First-principles data

Crystal, Symmetry, System, measured, Method, Remark, Calculated band gap [eV]
Rb2MgCdF6, "Fm-3m, #225", +0.75% (001) biaxial strain, -, vdW-DF-C09, -, 5.07
GeBi2S2Te2, R3m, -, -, revTPSS, -, 0.00
Mg3CdZr4Zn4, "I4mm, #107", -, -, HSE, -, 0.00
CsCuC2, "P42/mmc, #131", -, -, HSE, -, 2.82
Pb2SSe, R-3m, -, "PbS0.5Se0.5 (alloy, Fm-3m): band gap 0.33 eV (300 K)", revPBE0, -, 1.46
chalcopyrite CuBSe2, "I-42d, #122", +0.5% (001) biaxial strain, -, HSE12, -, 2.68
ordered Ga0.25Al0.75N, "Pm, #6", -, "Ga0.25Al0.75N (alloy, wurtzite, P63mc): band gap 5.25 eV (film, 300 K, deep-UV photoluminescence)", r²SCAN, -, 4.15
SnHfSiGeO7, "P1, #1", -, -, HSE, -, 4.13
TeSO6, "R-3, #148", -, -, HSE, -, 3.04
ordered In0.25Ga0.75Sb, "Amm2, #38", -, "In0.25Ga0.75Sb (alloy, F-43m): band gap 0.5 eV (polycrystal, 300 K, electrical and optical)", HSE, -, 0.36
Na2YBiTe3Se, "Pm, #6", -, -, r2SCAN+D3(BJ)-ATM, -, 1.95
Cd6S4SeTe, "P3m1, #156", -, -, GW (G0W0 from HSE06), -, 0.92
ZnCdSSe, "Cm, #8", "+1% (001) biaxial strain, out-of-plane dimension fixed", "Cd0.5Zn0.5S0.5Se0.5 (wurtzite, P63mc): band gap 2.45 eV (film, 300 K, optical transmission)", r²SCAN, -, 1.54
VAg4, "C2/m, #12", -, -, HSE, -, 0.00
rock-salt BaO, "Fm-3m, #225", -, band gap 4.2 eV (single crystal), LDA, -, 1.73
Sc2MoC2, "C2/c, #15", -, -, GGA-PBEsol, -, 0.00
CoNiCu4, "P4/mmm, #123", -, -, r²SCAN, -, 0.00
CdSb2, "I4122, #98", -, -, HSE12s, -, 0.39
ilmenite-type NiTiO3, -, "under uniaxial strain of -1.5% in the [0001] direction, other dimensions fixed", -, B3LYP, "not the ground state; doubtful: the step to a band edge, which was taken from another method's bands, may not hold here", 4.15
Al3N2P, "Imm2, #44", +1.6% (001) biaxial strain, -, revM06, -, 2.17
GeN2, "Pa-3, #205", constrained to the SiN2 lattice, -, r²SCAN, -, 4.62
rock-salt MgO, -, under uniaxial strain of +1.6% in the [110] direction, "unstrained MgO (cubic, Fm-3m): band gap 7.5 eV", HSE, -, 6.35
K2InBiIBr5, "P1, #1", -, -, DD-r2SCANH+SOC, -, 1.41
ordered Ga0.5Al0.5N, "R-3m, #166", under uniaxial strain of +0.8% in the [11-20] direction, -, HSE, -, 3.61